Computed values

Compound	Symmetry	System	Functional	Remark	Result	measured
MgSnSTe	P4/mmm, No. 123	-	MACE-MPA-0 (machine-learned potential)	-	mean atomic volume 26.0 Å3/atom	-
rock-salt LaTe	Fm-3m	-	r²SCAN+rVV10	-	mean density of states in a window of roughly ±0.2 eV centred on EF 0.681 states/eV per atom; mean Fermi speed 6.616 10⁵ m/s	-
GaAlN2	Pmc21, No. 26	-2% axial strain in the [010] direction	PBE	-	directional harmonic mean hole mass ⟨1/mh*⟩⁻¹ 0.655 mₑ; E_strained − E_unstrained 4.167 meV/atom; uniaxial stress (tension positive) -5.878 GPa	-
yttrium fluoride	P-3m1, No. 164	at 12 GPa	PBEsol	-	lowest optical phonon frequency at Γ (imaginary shown as negative) 132.0 cm⁻¹	-
cinnabar-type mercury selenide	-	-	PBE+D3(BJ)	-	ρ_calc 9.033 g/cc; mean nearest-neighbor separation 2.571 Å; cell length a 4.265 Å; unit-cell edge length c 9.788 Å; ⟨dNN⟩ (Se site, 2-fold coordination) 2.571 Å	HgSe (F-43m): density 8.25 g/cm³ (300 K)
Ca2ScNbO6	P4/mmm, No. 123	-	PBE	-	mean atomic volume 13.1 Å3/atom	-
MgSiO3	Imm2	-	r²SCAN	-	ρ_calc 3.881 g/cc; mean nearest-neighbor separation 1.808 Å; cell length a 2.794 Å; b 10.56 Å; unit-cell edge length c 5.826 Å; ⟨dNN⟩ (Mg site, 4-fold coordination) 2.023 Å	MgSiO3 (enstatite, Pbca): density 3.19 g/cm³ (initial density before shock)
Cr3Se4	-	nanosheet	PBEsol	-	E_vac − EF 5.12 eV	-
SnO2	Fd-3m	-	r²SCAN	-	mean atomic volume 28.4 Å3/atom	SnO2 (P42/mnm): volume 11.92 Å³/atom (diffraction)
rutile-type iron(II) fluoride	-	biaxial ε∥ = +2%, (001) plane	MACE-MPA-0 (machine-learned potential)	-	E_strained − E_unstrained 3.260 meV/atom; direction-averaged in-plane stress σip (positive for tension) 1.912 GPa	-
selenium	P3121, No. 152	-	PET-OMat-S+D3(BJ) (machine-learned potential)	without LO-TO splitting	highest-frequency Γ mode without LO–TO splitting 207 cm⁻¹	highest zone-centre phonon 237 cm⁻¹ (trigonal, A1 Raman)
GeSb2SeTe3	Imm2	-	LDA	-	cell length a 5.836 Å; b 5.934 Å; unit-cell edge length c 11.71 Å; ρ_calc 6.370 g/cc; mean nearest-neighbor separation 2.759 Å	-
Se3Cl2	P21/c, No. 14	-1.2% axial strain in the [100] direction	HSE06@PBE	-	calculated band-gap energy 2.35 eV	-
Ti4CrAs	P4/mcc, No. 124	-	PBE	-	maximum spin magnetic moment on a single atom 0.000 μ_B	-
PtPb2	P31m	-	PBEsol	-	mean density of states in a window of roughly ±0.4 eV centred on EF 0.524 states/eV per atom	-
Ce2RuAlO6	P4/mmm, No. 123	-	PBEsol	-	net magnetization 0.12 μB per atom	-
CoPt3Ni2Si3	I-4m2, No. 119	-	AM05	-	net magnetization 0.03 μB per atom	-
Ru4PbSi3	R3, No. 146	-	MACE-MPA-0 (machine-learned potential)	without LO-TO splitting	highest-frequency Γ mode without LO–TO splitting 394 cm⁻¹	-
TiGeO4	P-421m, No. 113	-2.25% (001) biaxial strain, out-of-plane dimension fixed	PBE0	-	calculated minimum direct band gap 4.030 eV	-
CoV2P2O10	P21/c, No. 14	-	PBE+U	-	maximum spin magnetic moment on a single atom 2.720 μ_B	-
GeSi2O6	C222, No. 21	biaxial ε∥ = +1%, (001) plane	LDA	-	calculated minimum direct band gap 4.680 eV	-
Pb3SnSeTe3	P4/mmm, No. 123	+1% axial strain in the [110] direction	GFN1-xTB (tight binding)	-	E_strained − E_unstrained 2.653 meV/atom; uniaxial stress (tension positive) 3.017 GPa	-
BaFe2Se4	P6322, No. 182	-	LAK	-	net magnetization 0.00 μB per atom	-
Ca2InTaO6	I4/m, No. 87	in the unit cell of Sr2InTaO6	PBEsol	doubtful	electron effective mass m* 0.40 mₑ	-